Computed values

CN (space group Pnnm) / r²SCAN / formation energy from the elements 0.4 eV/atom
RbBaBr3 (space group Pnma) / r²SCAN / formation energy from the elements -2.3 eV/atom
ScZrCo2Ga2 (space group Pmn21) / GGA-PBE / formation energy from the elements -0.5 eV/atom
K2CoAlO4 (space group C2) / r2SCAN+U / formation energy from the elements -2.1 eV/atom
NaFe11O16 (space group C2) / r2SCAN+U / formation energy from the elements -1.7 eV/atom
NaZnSb (space group P63mc) / r²SCAN / formation energy from the elements -0.4 eV/atom
LiCoCrO4 (space group P4122) / r²SCAN / formation energy from the elements -1.9 eV/atom
ZnFe3O6 (space group P1) / r2SCAN+U / formation energy from the elements -1.5 eV/atom
RbFe2O4 (space group P6322) / r2SCAN+U / formation energy from the elements -1.5 eV/atom
TiMo2Sn (space group Ama2), no spin / r²SCAN / formation energy from the elements -0.2 eV/atom
Nb3MnP4 (space group P-3m1) / r²SCAN / formation energy from the elements -0.9 eV/atom
Si(NH3)H3I (space group Pmn21) / PBE+D3 / formation energy from the elements -0.3 eV/atom
TlFeF6 (space group R-3) / HSE / formation energy from the elements -2.3 eV/atom
RhSn2 (space group Fm-3m) / r²SCAN / formation energy from the elements -0.4 eV/atom
Tl4AgInTe4 (space group I222) / r2SCAN+rVV10 / formation energy from the elements -0.3 eV/atom
LiCaN (space group Pnma) / GGA-PBE / formation energy from the elements -0.6 eV/atom [lab value: formation enthalpy = -217 kJ/mol (powder, high-temperature oxide melt drop solution calorimetry)]